Calculated properties

[LDA] Pb₇S₂Se₂Te₃ in R-3m (remark: doubtful: it includes the strain energy of another functional's geometry): heat of formation = -0.45 eV per atom
[PET-OMat-S (machine-learned potential)] ordered InP₀.₂₅As₀.₅Sb₀.₂₅ in I-42m: VRH shear modulus G = 25.08 GPa, Young's modulus (Voigt–Reuss–Hill average) = 63.84 GPa, C11 = 69.01 GPa, C12 = 35.87 GPa, C13 = 35.98 GPa, C33 = 67.47 GPa
[GGA-PBEsol] ordered SnSe₀.₂₅Te₀.₇₅ in R-3m: average volume per atom = 29.8 Å³ per atom
[rVV10] TiMoS₄ in R3m, -2.4% [1-100] uniaxial strain: average volume per atom = 18.7 Å³ per atom
[HSE] SrO2 in Cmcm: calculated VBM–CBM gap = 4.44 eV
[WC] In5As2Sb3 in R3m: heat of formation = -0.10 eV per atom
[PET-MAD-S 1.6 (machine-learned potential)] Pb5SnS6 in C2/m: average volume per atom = 26.5 Å³ per atom
[GGA-PBEsol] famatinite Cu3SbS4 in I-42m, -2% uniaxial strain along [100]: density of electronic states g(E) within roughly 0.2 eV on either side of the Fermi level = 0.262 states/eV per atom, E(ε) − E(0) = 1.144 meV/atom, σ (uniaxial, tension positive) = -0.964 GPa
[rMS-RPBEl] MgAs₂O₆ in C2/m: heat of formation = -1.33 eV per atom
[PBE0] MgHgZn2Te4 in P3m1, -2% biaxial strain in the (0001) plane: calculated VBM–CBM gap = 1.95 eV
[HSE] AlGaSe₃ in Cc: average volume per atom = 28.2 Å³ per atom
[HISS] CuTe₂ in Pnnm: calculated VBM–CBM gap = 0.00 eV [experiment: CuTe2 (Pa-3): band gap 0 eV (a metal, no gap)]
[PET-OMat-S+D3(BJ) (machine-learned potential)] Mg2Ga2S2Se3 in P-3m1: average volume per atom = 22.0 Å³ per atom
[HSE] NaAg₂YCl₆ in R-3: heat of formation = -1.64 eV per atom
[HSE] Zn₃Si in P6₃/mmc: density of electronic states g(E) within roughly 0.2 eV on either side of the Fermi level = 0.321 states/eV per atom
[r²SCAN] Ba2AlInO5 in Fmm2: average bond length from Al to its 5 closest atoms = 1.938 Å
[LDA] BaAl₂ZrO₆ in P-3m1, same cell size and shape as PbAl₂ZrO₆: calculated VBM–CBM gap = 1.95 eV
[LDA] Ca₃Zn₃BiSb₂H₃ in R3: hole conductivity effective mass (directional harmonic mean) = 0.157 mₑ, VRH shear modulus G = 34.04 GPa, Young's modulus (Voigt–Reuss–Hill average) = 84.53 GPa, highest Γ-point phonon frequency of the simulation cell = 1459 cm-1, ΔE_mix vs. P3m1 CaZnSbH and P3m1 CaZnBiH = 0.788 meV/atom, Poisson's ratio (Voigt–Reuss–Hill average) = 0.241
[r2SCAN+SOC] Co₂RhAl in P4/mmm: density of electronic states g(E) within roughly 0.2 eV on either side of the Fermi level = 0.643 states/eV per atom, maximum spin magnetic moment on a single atom = 1.864 μB, maximum absolute local orbital moment = 0.072 μB
[PBEsol+SOC] ZnLa₃O in Pm-3m, same cell size and shape as MgLa₃O: calculated VBM–CBM gap = 0.00 eV
[r²SCAN] AlGa₂AsO₇ in Cm, same cell size and shape as AlGa₂PO₇ (remark: without LO-TO splitting): ω_max(Γ) = 1042 cm-1
[HSE] BaLaTe2 in R-3m, -1% biaxial strain in the (0001) plane: density of electronic states g(E) within roughly 0.2 eV on either side of the Fermi level = 0.410 states/eV per atom, mean Fermi speed = 6.228 10⁵ m/s, E(ε) − E(0) = 1.259 meV/atom, average in-plane stress (σxx + σyy)/2 (tensile > 0) = -0.579 GPa
[GGA-PBEsol] Ag₂CdGeSeTe₃ in Cm: VRH shear modulus G = 14.36 GPa, Young's modulus (Voigt–Reuss–Hill average) = 39.08 GPa, Poisson's ratio (Voigt–Reuss–Hill average) = 0.361, polycrystalline longitudinal sound velocity = 3.309 km/s, shear sound speed (polycrystalline) = 1.544 km/s, elastic-constant Debye temperature TD = 167.1 K
[r²SCAN] InZn in Pmmn, same cell size and shape as InSn (remark: doubtful: it relaxed to a cell whose proportions differ from the given one's by over 8%): density of electronic states g(E) within roughly 0.2 eV on either side of the Fermi level = 0.464 states/eV per atom, mean Fermi speed = 10.72 10⁵ m/s, unscreened plasma energy averaged over polarisation directions = 8.953 eV, product of resistivity and electron mean free path, averaged over directions = 8.475 10⁻¹⁶ Ω m²
[PET-MAD-S 1.6 (machine-learned potential)] ordered CdS₀.₂₅Se₀.₂₅Te₀.₅ in I-42m: lowest Γ-point phonon frequency excluding acoustic modes (imaginary reported as negative) = 40.53 cm-1, direction-averaged lattice contribution to the thermal conductivity at 300 K = 4.155 W/mK, lattice thermal conductivity κ⊥ (normal to c) at 300 K = 4.328 W/mK, c-axis lattice thermal conductivity at 300 K = 3.809 W/mK, κl,avg (300 K, no isotope scattering) = 4.204 W/mK
[r²SCAN] H₄NiO₂Br₂ in C2/m: lowest Γ-point phonon frequency excluding acoustic modes (imaginary reported as negative) = -215.3 cm-1
[r2SCAN+rVV10] Ge₃Si₆C in Cm, +3% [001] uniaxial strain (remark: doubtful: the gap is so narrow that the bands may be crossed or inverted): calculated Eg (direct) = 0.542 eV
[PET-OMat-S (machine-learned potential)] Al₅N₄As in Imm2 (remark: without LO-TO splitting): ω_max(Γ) = 713 cm-1
[SevenNet-l3i5 (machine-learned potential)] ordered Hf₀.₅Zr₀.₅GeO₄ in Cm, under 15 GPa pressure: average volume per atom = 11.7 Å³ per atom
[EAM (force field)] CuAl5 in Pmmm: average volume per atom = 15.9 Å³ per atom
[MS0] Mg₂NF in I4₁/amd: average volume per atom = 10.9 Å³ per atom [experiment: volume 11.00 Å³/atom (diffraction)]
[r²SCAN] CsAcTeSe in R3m: ε(0) = 11.0